Calculations on Mg₂Rh₃In in Cmmm, #65 (-0.75% uniaxial deformation along [100]) with HSE06 yield an atomic volume of 15 Å3/atom. Calculations on Cs₂Al₂As₂S in C2/m, #12 (pressurized to 4 GPa) with rMS-RPBEl yield an atomic volume of 28 Å3/atom. With PET-OMat-S+D3(BJ) (machine-learned potential), we obtain for LuAsO4 in I41/a an atomic volume of 11 Å3/atom. When LuAsO4 (I41/amd) is measured, the volume is 12.53 Å³/atom (diffraction). With MACE-MPA-0 (machine-learned potential), we obtain for Nb₂Au in P4/nmm, #129 an atomic volume of 18 Å3/atom. With PET-MAD-S 1.6 (machine-learned potential), we obtain for KBe₂BO₃F₂ in R32, #155 (-1.5% biaxial strain parallel to (101̄0)) an atomic volume of 11 Å3/atom. Measurements on unstrained KBe2BO3F2 (R32) find a volume of 11.78 Å³/atom (diffraction). Calculations on Ti3Mo2Si2C7 in R3m with r2SCAN yield an atomic volume of 12 Å3/atom. With PBEsol+D3(BJ), we obtain for KCaP in P4/nmm an atomic volume of 29 Å3/atom. With r²SCAN+D3(BJ), we obtain for dimagnesium titanate in Imma, #74 an atomic volume of 11 Å3/atom. With LDA, we obtain for Ga₄BP₄Sb in R3m, #160 (pressurized to 3 GPa) an atomic volume of 19 Å3/atom. Calculations on monoclinic calcium dicarbide-III with vdW-DF3-opt1 yield an atomic volume of 16 Å3/atom. Measurements on CaC2 (P-1) find a volume of 16.32 Å³/atom (diffraction). With r²SCAN+rVV10, we obtain for germanium(IV) selenide in I4/mcm, #140 an atomic volume of 22 Å3/atom. With HSE06+D3(BJ), we obtain for Al4Se3S3 in Cm (-1% uniaxial strain along [001]) an atomic volume of 20 Å3/atom.